DFT results

formula & space group & functional & theoretical bandgap energy [eV] & experiment \\
\hline
AlCaSi & I4$_{1}$md & DFT-HSE06 & 0.00 & AlCaSi (P-6m2): band gap = 0 eV (a metal, no gap) \\